First-principles data

HSEsol+SOC run on monoclinic GaIn3P4 [No. 6] finished: calculated smallest valence-to-conduction band gap at the same k-point = 1.318 eV; vs experiment: In0.75Ga0.25P (P63mc): band gap 1.6 eV (nanostructure, 10 K, photoluminescence assigned to band-to-band emission)
optB88-vdW run on Mg2ScPd3 [P4/mmm] (remark: doubtful: it includes the strain energy of another functional's geometry) finished: E_f = -0.81 eV atom⁻¹